Within HSE12s, orthorhombic Re-Sn compound ReSn4 [#69] (at the lattice parameters of MnSn4) is found to have a computed Eg of 0.00 eV.
Within MS0, cubic IrPS [#198] (uniaxial [001] strain of +1.2%) is found to have a computed Eg of 2.40 eV.
ScNi4Ag [F-43m] (on the lattice of NdNi4Ag) was studied in DFT (LDA), where its computed Eg equals 0.00 eV.
tetragonal Ir-Rh-Pt compound Ir2RhPt [#119] was studied in PBEsol+DMFT, where its computed Eg equals 0.00 eV.
As measured, HfO2 (phase not stated) has a band gap of 5.8 eV. HfO2 [P42/nmc] was studied in DFT-HSE06, where its computed Eg equals 6.33 eV.
Experiment gives unstrained Cu2HgGeS4 (high-temperature orthorhombic, Pmn21) a band gap of 1.6 eV. stannite Cu2HgGeS4 [I-42m] (+2.25% shear strain between [001] and [110]) was studied in DFT-HSE06, where its computed Eg equals 1.11 eV.
trigonal Zn3Cd3Se2Te4 [#156] was studied in DFT-HSE06, where its computed Eg equals 0.85 eV.
Within HSE12s, hexagonal ruthenium molybdenum nitride (Ru2Mo3N5) [#187] is found to have a computed Eg of 0.00 eV.
Experiment gives unstrained LaScO3 (Pnma) a band gap of 6.0 eV (onset of optical conductivity). orthorhombic LaScO3 [Pnma] (+2.4% uniaxial strain along [010], other dimensions held) was studied in DFT-HSE06, where its computed Eg equals 5.82 eV.
Within DFT-HSE06, hexagonal La-Ag compound LaAg5 [#191] is found to have a computed Eg of 0.00 eV.
monoclinic CsSnFBr2 [#11] (external pressure of 6 GPa) was studied in DFT-HSE06, where its computed Eg equals 3.70 eV.
Within DFT-r2SCAN, cubic Fr2AgAsCl6 [#225] is found to have a computed Eg of 1.54 eV.
rhombohedral MgCdSTe [#160] ((0001) biaxial strain, ε∥ = +2%, ε⊥ = 0) was studied in DFT (LDA), where its computed Eg equals 0.64 eV.
rhombohedral Mg3ZnSi2O8 [#166] (at the lattice parameters of Mg3ZnGe2O8) was studied in DFT-PBEsol, where its computed Eg equals 3.14 eV.
triclinic tantalum silver bromide (Ta2AgBr12) [#2] was studied in r2SCAN+D3(BJ), where its computed Eg equals 0.00 eV.
InGa3Al3As7 [R3m] was studied in HSEsol, where its computed Eg equals 1.00 eV.